Simulation summary

| compound | space group | case | method | remark | result | experiment |
|---|---|---|---|---|---|---|
| GeSb2Se4 | - | freestanding sheet | DFT-PBEsol | doubtful | ionisation energy 4.82 eV | - |
| NbSnS4 | - | freestanding sheet, in-plane uniaxial ε = +1.5%, ⊥ shortest lattice translation | RPBE | - | calculated electronic band gap 0.00 eV | - |
| HfSnS3O | Cm, No. 8 | - | HSE06@PBE | - | calculated direct band gap 1.424 eV | - |
| SnGe2N4 | R3m, No. 160 | - | PET-OMAD-S (machine-learned potential) | - | single-crystal elastic constant C44 124.3 GPa; VRH Poisson's ratio 0.227; hardness (Vickers, empirical estimate) 20.12 GPa; longitudinal wave speed cL in a polycrystal 7.413 km/s; vt (polycrystal) 4.406 km/s; θD from elastic constants 651.9 K | - |
| CdZrCSe | P3m1, No. 156 | - | DFT-PBE | - | lowest zone-center optical phonon frequency (negative if imaginary) 72.89 cm^-1 | - |
| NiCrO4 | Cmcm, No. 63 | - | MACE-MPA-0 (machine-learned potential) | - | atomic volume 12.3 Å^3/atom | volume 11.57 Å³/atom (diffraction) |
| Y3Co7B2 | P63/mmc, No. 194 | - | DFT-PBE | - | magnetic moment per atom 0.28 μB per atom | - |
| Nb6AlAs | Pm-3 | on the lattice of Nb6AlSb | DFT-PBEsol | - | near-Fermi-level density of states (DOS, window half-width ≈ 0.2 eV) 1.309 states/eV per atom | - |
| B3 ZnO | - | - | PBE0 | - | calculated direct band gap 2.982 eV | band gap 3.27 eV (zinc blende) |
| BiGaS2Te | Imm2, No. 44 | - | r2SCAN0 | - | calculated direct band gap 2.809 eV | - |
| WMo2 | Fmmm, No. 69 | +2% strain applied along the [010] axis | MACE-MPA-0 (machine-learned potential) | - | strain energy 5.991 meV/atom; uniaxial normal stress (compression negative) 6.022 GPa | - |
| CdS | P63/mmc, No. 194 | - | DFT (LDA) | - | ΔE relative to the ZB phase 84.01 meV/atom | - |
| Ge2Si | Imma, No. 74 | sheared by +0.75% between the [001] and [100] axes | rev-vdW-DF2 | doubtful | average electron effective mass 0.12 m_0 | - |
| Cd2Zn3S3Te2 | R3m, No. 160 | - | DFT-PBE | - | calculated electronic band gap 0.00 eV | - |
| Ge2Ga2Te5 | P-3m1 | - | r2SCAN+SOC | - | calculated electronic band gap 0.00 eV | - |
| Al3P2As | Imm2 | - | DFT-r2SCAN | - | formation energy -0.71 eV atom⁻¹ | - |
| Cr3Te2Se | P-6m2, No. 187 | - | DFT-PBE | doubtful: it includes the strain energy of another functional's geometry | formation energy -0.09 eV atom⁻¹ | - |
| LiScAlNbO6 | Pm, No. 6 | - | DFT-PBEsol | doubtful | average electron effective mass 4.26 m_0 | - |
| MgZnSi2O6 | Cm, No. 8 | +0.5% (100) biaxial strain | PET-OMAD-S (machine-learned potential) | - | strain energy 0.487 meV/atom; average in-plane stress (tensile positive) 1.482 GPa | - |
| RbAu | Pm-3m, No. 221 | - | DFT-r2SCAN | - | mean clamped-ion dielectric constant 4.985 | - |
| spinel Co3O4 | - | - | PET-OMat-S+D3(BJ) (machine-learned potential) | - | atomic volume 9.5 Å^3/atom | volume 9.43 Å³/atom (301 K, diffraction) |
| T2-MgAl2C2 | P-3m1, No. 164 | -2.4% (11-20) biaxial strain | GLLB-SC | - | calculated direct band gap 4.165 eV | - |
| Ba3ZrTi2O9 | Pmm2, No. 25 | +2.4% (001) biaxial strain | DFT-r2SCAN | - | strain energy 14.59 meV/atom; average in-plane stress (tensile positive) 7.138 GPa | - |
| AuInMn3O8 | Cm | - | SevenNet-0 (machine-learned potential) | - | lowest zone-center optical phonon frequency (negative if imaginary) -44.09 cm^-1 | - |